DFT results

When MgCdC2O6 (R-3) is measured, a = 4.782, c = 15.697 Å (powder XRD). When dolomite-type MgCdC2O6 (space group #148) is calculated with GGA-PBE, the cell parameter a is 4.846 Å, the c-axis lattice parameter is 15.85 Å, the calculated density is 3.967 g/cm³, the average nearest-neighbor distance is 1.485 Å, the minimum distance from O to its nearest neighbors is 1.298 Å and the longest O bond length in the first coordination shell is 1.298 Å.
Measurements on Fe3Pt (Pm-3m) at ambient pressure find a = 3.727 Å. When L12 Fe3Pt (space group #221) (at 12 GPa) is calculated with GGA-PBE, the cell parameter a is 3.662 Å, the calculated density is 12.26 g/cm³, the average nearest-neighbor distance is 2.590 Å, the minimum distance from Fe to its nearest neighbors is 2.590 Å, the longest Fe bond length in the first coordination shell is 2.590 Å and the volumetric strain is -5.525 %.
When PtPdSe2S2 (space group #2) (-1% uniaxial strain along [001]) is calculated with rev-vdW-DF2, the cell parameter a is 5.605 Å, the b is 5.717 Å, the c-axis lattice parameter is 7.843 Å, the calculated density is 6.928 g/cm³, the average nearest-neighbor distance is 2.310 Å and the minimum distance from S to its nearest neighbors is 2.130 Å.
When InGa2BN4 (space group #156) is calculated with r²SCAN, the cell parameter a is 3.137 Å, the c-axis lattice parameter is 10.36 Å, the calculated density is 6.039 g/cm³ and the average nearest-neighbor distance is 1.822 Å.
When W2O3S3 (space group #35) (at 4 GPa) is calculated with rev-vdW-DF2, the cell parameter a is 7.282 Å, the b is 9.157 Å, the c-axis lattice parameter is 4.730 Å, the calculated density is 5.390 g/cm³, the average nearest-neighbor distance is 1.986 Å and the minimum distance from O to its nearest neighbors is 1.731 Å.
When ordered K0.5Na0.5I (space group #166) (+1.5% biaxial strain in the (0001) plane) is calculated with GGA-PBEsol, the cell parameter a is 4.784 Å, the c-axis lattice parameter is 23.04 Å, the calculated density is 3.446 g/cm³, the average nearest-neighbor distance is 3.314 Å, the minimum distance from Na to its nearest neighbors is 3.261 Å and the longest Na bond length in the first coordination shell is 3.261 Å.
Experiment gives PbSnO3 (phase not stated) a density of 8.1 g/cm³. We ran GGA-PBE on cubic perovskite PbSnO3 (space group Pm-3m) (started as Pm-3m) and found that its cell parameter a is 4.124 Å, its calculated density is 8.855 g/cm³, its average nearest-neighbor distance is 2.233 Å and its d_min(Pb–any atom) is 2.916 Å.
When LuCuNI (space group #156) is calculated with GGA-PBEsol, the cell parameter a is 3.717 Å, the c-axis lattice parameter is 6.466 Å, the calculated density is 8.146 g/cm³ and the average nearest-neighbor distance is 2.157 Å.
When ordered W0.5Mo0.5N (space group #164) (+1.5% uniaxial strain along [0001]) is calculated with GGA-PBE, the cell parameter a is 2.846 Å, the c-axis lattice parameter is 5.838 Å, the calculated density is 12.48 g/cm³, the average nearest-neighbor distance is 2.195 Å, the minimum distance from Mo to its nearest neighbors is 2.203 Å and the longest Mo bond length in the first coordination shell is 2.203 Å.
In experiments on unstrained LaAlO3 (rhombohedral perovskite, R-3c), the density is 6.51 g/cm³. We ran GGA-PBE on lanthanum aluminium oxide (LaAlO3) (space group #140) (+2% biaxial strain in the (001) plane) and found that its cell parameter a is 5.495 Å, its c-axis lattice parameter is 7.560 Å, its calculated density is 6.223 g/cm³, its average nearest-neighbor distance is 2.046 Å, its minimum distance from Al to its nearest neighbors is 1.890 Å and its longest Al bond length in the first coordination shell is 1.960 Å.
We ran GGA-PBE on intermetallic Co3Pd5Ni2 (space group #156) (at 5 GPa) and found that its cell parameter a is 2.663 Å, its c-axis lattice parameter is 21.18 Å, its calculated density is 10.55 g/cm³, its average nearest-neighbor distance is 2.536 Å, its minimum distance from Pd to its nearest neighbors is 2.584 Å and its longest Pd bond length in the first coordination shell is 2.825 Å.
When IrNi2Si6 (iridium nickel silicide) (space group #139) (at 4.5 GPa) is calculated with GGA-PBEsol, the cell parameter a is 3.846 Å, the c-axis lattice parameter is 16.31 Å, the calculated density is 6.583 g/cm³, the average nearest-neighbor distance is 2.335 Å and the mean Ir-site bond distance (CN = 8) is 2.419 Å.